In the lab, MgS (Fm-3m) shows a bulk modulus of 78.9 GPa (powder, high-pressure equation of state).
Task: estimate the rVV10 result for MgS (space group F-43m).
Answer: bulk modulus 57 GPa

Q: What does DFT (PBEsol) give for the neutral V<sub>Ag</sub> defect (site 5 of 5) in Ag<sub>14</sub>InSn (space group P4/mmm) (32-atom host supercell)?
A: The density of states within about 0.4 eV of the Fermi level is 0.287 states/eV per atom.

Task: estimate the HSE06 hybrid DFT result for the (110) surface of V4MoPt5 (space group P4/mmm) (3.8 Å film).
Answer: calculated band gap 0.00 eV

Q: What does HSE06 hybrid DFT give for LaZnSi (space group Cmcm)?
A: The density of states within about 0.4 eV of the Fermi level is 0.510 states/eV per atom.

Task: estimate the HSE06 hybrid DFT result for the (100) surface of BaPtZn3 (space group I4mm) (6.6 Å film) (remark: doubtful: it includes the strain energy of another functional's geometry).
Answer: surface energy 0.68 J/m²

Q: What does SOGGA give for the (100) surface of YMn2PN (space group Cmcm) (5.4 Å film) (remark: doubtful: the cells may be in different spin or electronic states, so their differences needn't come from the stated change)?
A: The magnetic moment is 0.78 μB per atom.

Task: estimate the HSEsol result for the (110) surface of MgSnBi2 (space group I-42d) (11.9 Å film).
Answer: electron affinity 4.21 eV

Task: estimate the r2SCAN meta-GGA result for Ta<sub>3</sub>V<sub>3</sub>CrGa (space group R3).
Answer: transverse speed of sound in a polycrystal 2.650 km/s and elastic Debye temperature 358.3 K

Q: What does DFT (PBEsol) give for the Al<sub>Sn</sub> defect in A15 Mo<sub>3</sub>Sn (substituted fraction x = 1/8)?
A: The substitution energy is -1.07 eV.

Q: What does r2SCAN+D3(BJ) give for a free-standing 2D crystal of Ni<sub>2</sub>PTe<sub>2</sub> (space group P6<sub>3</sub>/mmc) (2 ML)?
A: The calculated band gap is 0.00 eV.

Q: What does r2SCAN+SOC give for the (0001) surface of Mo3InS3 (space group P63/m) (6.6 Å film) (remark: doubtful: it includes the strain energy of another functional's geometry)?
A: The surface energy is 1.03 J/m².

Q: What does r2SCAN meta-GGA give for Al<sub>2</sub>AsN (space group Cm)?
A: The electron effective mass is 0.22 electron masses.

Task: estimate the r2SCAN meta-GGA result for Rb<sub>2</sub>MgMnF<sub>6</sub> (space group P4/mmm) (remark: not the ground state).
Answer: shear modulus (Hill average) 41.46 GPa, Young's modulus (Hill average) 105.0 GPa, elastic constant C11 131.6 GPa, elastic constant C12 46.87 GPa, elastic constant C13 46.70 GPa and elastic constant C33 131.0 GPa

Q: What does HSE06 hybrid DFT give for the neutral V<sub>Se</sub> defect (site 5 of 6) in Na<sub>2</sub>In<sub>2</sub>GeSe<sub>6</sub> (space group Cc) (44-site supercell, all Δμ = 0 relative to the elemental phases)?
A: The formation energy is 2.29 eV.

Q: What does MS1 give for the Ta<sub>Nb</sub> defect (site 2 of 2) in HfNb<sub>2</sub>Mo<sub>3</sub>N<sub>6</sub> (space group P312) (substituted fraction x = 1/6)?
A: The density of states within about 0.4 eV of the Fermi level is 0.362 states/eV per atom.

Q: What does r2SCAN meta-GGA give for BaSr<sub>4</sub>Ca<sub>8</sub> (space group C2/m)?
A: The lattice constant a is 12.98 Å, the lattice constant b is 5.785 Å, the lattice constant c is 16.93 Å, the density is 2.119 g/cm³, the mean distance to the nearest neighbour is 4.015 Å and the β of the conventional cell is 94.60 °.

Task: estimate the HSE06 hybrid DFT result for BaMgCu(101) (space group P4/nmm) (7.8 Å thick).
Answer: density of states within about 0.2 eV of the Fermi level 0.576 states/eV per atom

Task: estimate the PBEsol+D3(BJ) result for Rb<sub>4</sub>Al<sub>3</sub>InBi<sub>4</sub>H<sub>4</sub> (space group P3m1) (remark: doubtful: it includes the strain energy of another functional's geometry).
Answer: energy of mixing from RbInBiH and RbAlBiH in the P3m1 structure 0.213 meV/atom

Q: What does PET-OMAD-S (machine-learned potential) give for the neutral N<sub>i</sub> defect in Hf<sub>2</sub>AgZn<sub>2</sub> (space group P4/mbm) (30-site supercell, all Δμ = 0 relative to the elemental phases)?
A: The formation energy is -2.21 eV.

Task: estimate the DFT-LDA result for the neutral V<sub>Ga</sub> defect (site 1 of 2) in Ga<sub>2</sub>AlBP<sub>4</sub> (space group P3m1) (32-site supercell, all Δμ = 0 relative to the elemental phases) (remark: doubtful: it includes the strain energy of another functional's geometry).
Answer: formation energy 3.81 eV

Task: estimate the PET-OMat-S (machine-learned potential) result for the neutral Ni<sub>Mn</sub> defect in MnNi<sub>3</sub> (space group I4/mmm) (manganese-rich, 32 atoms/cell) (remark: not the ground state).
Answer: formation energy 0.45 eV

Task: estimate the CHGNet 0.3.0 (machine-learned potential) result for pyrite CoS<sub>2</sub>(001) (8.1 Å thick).
Answer: surface energy 0.47 J/m²

In experiments on bulk In2S3 (β, I41/amd), the smallest direct gap is 2.03 eV (300 K, optical).
Q: What does HSE06 hybrid DFT give for corundum-type In<sub>2</sub>S<sub>3</sub>(11-20) (13.1 Å thick)?
A: The calculated smallest direct gap is 1.394 eV.

Task: estimate the HSE06 hybrid DFT result for Ca<sub>2</sub>MgZnBi<sub>4</sub> (space group I-4m2) (remark: doubtful).
Answer: density of states within about 0.4 eV of the Fermi level 0.095 states/eV per atom

Q: What does r2SCAN meta-GGA give for the Sn<sub>Ge</sub> defect (next to 6 Ni and 3 Pd) in PdNiGe (space group P31m) (substituted fraction x = 1/9)?
A: The substitution energy is 0.93 eV.

Q: What does DFT-LDA give for the (100) surface of Zr2Ti3Ge4 (space group P21/c) (13.0 Å film)?
A: The work function is 4.92 eV.

Q: What does r2SCAN meta-GGA give for Ti<sub>2</sub>PtNiSi<sub>2</sub> (space group R3m)?
A: The lattice constant a is 4.038 Å and the lattice constant c is 19.82 Å.

Q: What does HSE06 hybrid DFT give for the Se<sub>Cl</sub> defect (site 5 of 6) in Li<sub>2</sub>AgMnCl<sub>6</sub> (space group P1) (16.7% Se substitution) (remark: doubtful)?
A: The calculated widest gap near the Fermi level is 1.773 eV, the calculated gap between filled and empty levels is 1.242 eV, the net spin moment of the cell is 3 μB and the largest spin moment on one atom is 4.134 μB.

Q: What does BLYP give for a neutral Pt vacancy (next to 6 In, 4 Pd and 2 Pt) in PtPdIn (space group C2/m) (36-atom cell)?
A: The density of states within about 0.4 eV of the Fermi level is 0.372 states/eV per atom.

Task: estimate the r2SCAN+rVV10+SOC result for the Pd<sub>Cu</sub> defect in Pt<sub>5</sub>Cu<sub>2</sub>Ga (space group Pbam) (substituted fraction x = 1/8).
Answer: density of states within about 0.4 eV of the Fermi level 0.640 states/eV per atom

Q: What does r2SCAN+SOC give for the neutral V<sub>Nb</sub> defect (site 3 of 3) in TaNbCN (space group P3m1) (48-site supercell, all Δμ = 0 relative to the elemental phases) (remark: doubtful: it includes the strain energy of another functional's geometry)?
A: The formation energy is 3.71 eV.

Q: What does DFT (PBEsol) give for a neutral Ga-on-Sb antisite (site 1 of 4) in GaAl5Sb6 (space group Pmm2) (48-atom cell) (remark: doubtful)?
A: The net spin moment of the cell is 0.248 μB and the largest spin moment on one atom is 0.036 μB.